First-principles data

When Bi8BeIr7O32 (bismuth beryllium iridium oxide) (space group #1) is calculated with r2SCANh (remark: the magnetic order is undecided), the magnetization M is 0.02 μB/atom.
We ran r2SCAN+rVV10 on InTeS2 (space group R-3m) and found that its bulk modulus is 65 GPa.
When the SmThPo6(001) surface (space group #38) is calculated with r2SCAN+D4, the surface energy per unit area is 0.15 J/m2.
We ran PBEsol on Hf2CN (space group #166) and found that its modulus of rigidity (G) is 198 GPa and its Young's modulus of elasticity is 476 GPa.
When the intermetallic Ir3Sn4(201) surface (space group #62) is calculated with PBEsol, the workfunction is 4.46 eV.
When Sn3GeO8 (space group #71) is calculated with r2SCAN, the calculated E_g is 1.72 eV.
We ran r2SCAN on intermetallic Co3Sn4 (space group #12) and found that its maximum local magnetic moment is 1.56 μB, its magnetization is 0.00 T, its absolute DOS spin polarization at E_F is 0.00 % and its magnetic energy difference ΔE = E_other − E_FM (lowest-energy other order) is -17 meV per magnetic atom.
When the (212) facet of TaV3C (tantalum vanadium carbide) (space group #62) is calculated with r2SCAN, the workfunction is 4.41 eV.
We ran r2SCAN on AgTiF6 (silver titanium fluoride) (space group #2) and found that its bulk modulus is 20 GPa.
When the Zr3AsTe3(001) surface (space group #11) is calculated with RPBE, the DFT-RPBE adsorption energy E_ads of H is 0.47 eV.
When SrSi2O5 (space group Cmce) is calculated with r2SCAN, the energy above the convex hull of competing phases is 117 meV per atom.
We ran r2SCAN+rVV10 on half-Heusler TiNiSb and found that its magnetization M is 0.00 μB/atom.
When an O interstitial defect (O_i) in RbFe2P2 (rubidium iron phosphide) (space group #139) is calculated with r2SCAN, the binding energy of a single interstitial O atom is 2.80 eV, the ΔV on adding one O atom is 5.4 Å3 and the net spin moment change of the simulation cell after inserting one oxygen atom is 0.00 μB.
We ran r2SCAN on rock-salt zinc oxide (space group #225) (remark: without LO-TO splitting) and found that its highest optical phonon frequency at Γ is 240 1/cm. Experiment gives ZnO (P63mc) a highest zone-centre phonon of 552 cm⁻¹ (the silent B1 mode, at 10 K, by inelastic neutron scattering, on a single crystal).
We ran r2SCAN+rVV10 on the (11-24) facet of LiBaSb (lithium barium antimonide) (space group #194) and found that its surface energy per unit area is 0.69 J/m2.
When the (01-18) surface of GaGeO2 (space group R-3m) is calculated with r2SCAN, the workfunction is 4.82 eV.
We ran r2SCAN+rVV10 on the GeSeS(010) surface (space group #24) and found that its surface energy per unit area is 0.61 J/m2.
When the (10-10) surface of D019 Fe3Ga (space group P63/mmc) is calculated with r2SCAN, the H adsorption energy (r2SCAN) is -0.76 eV, the S adsorption energy (r2SCAN) is -1.94 eV and the r2SCAN adsorption energy of H relative to that of S is 1.18 eV.
We ran r2SCANh on In24Al7BN32 (space group P1) and found that its calculated E_g is 1.23 eV.
When the intermetallic Pt2ZnAl(221) surface (space group #225) is calculated with r2SCAN, the surface energy per unit area is 1.37 J/m2.
We ran r2SCAN, against HSE06's band edges on Cu on Be's site in Be2GeSiN4 (space group I-4) and found that its donor level below the CBM is 3.76 eV, its Cu defect level depth (deepest level) is 2.25 eV and its acceptor charge transition level referenced to the VBM is 2.47 eV.
When MgZn11Mo12O48 (magnesium zinc molybdenum oxide) (space group #5) is calculated with r2SCANh, the calculated E_g is 3.44 eV.
When the C40 tantalum disilicide(0001) surface (space group #181) is calculated with r2SCAN, the workfunction is 4.21 eV. Experiment gives TaSi2 (P6222) a work function of 4.71 eV (298 K).
We ran RPBE on the Ti4C3N(01-18) surface (space group #166) (remark: on (01−18), next to C and Ti) and found that its RPBE energy barrier for dissociative chemisorption of N2(g) is 2.33 eV, its final-state energy E_FS for N2 dissociation (adjacent fragments, RPBE) is 0.40 eV and its RPBE energy of the N2 dissociation transition state relative to the gas-phase molecule and clean surface is 2.33 eV.
We ran r2SCANh on Ti2SnO6 (titanium tin oxide) (space group #162) and found that its calculated E_g is 3.29 eV.
When the Cs2GeSe3(11-2) surface (space group #12) is calculated with r2SCAN+rVV10, the surface energy per unit area is 0.27 J/m2.
We ran r2SCAN on Ca3Au4In7 (space group C2/m) and found that its E_form is -0.58 eV atom⁻¹.
When the (103) facet of Ba2V2O5 (barium vanadium oxide) (space group #123) is calculated with r2SCAN, the surface energy per unit area is 0.74 J/m2.
When the intermetallic Ni5GaAl2(114) surface (space group #139) (spin polarization neglected) is calculated with r2SCAN, the workfunction is 4.88 eV.
We ran r2SCAN on CuCdGaS3 (space group I-42d) and found that its E_form is -0.72 eV atom⁻¹.
When BaMg24Zn7S32 (barium magnesium zinc sulfide) (space group #215) is calculated with r2SCANh, the calculated E_g is 4.05 eV.
We ran r2SCAN, for its lowest face on YZr4N5 (space group I4/m) and found that its γ_s is 1.45 J/m2 and its work function Φ is 1.91 eV.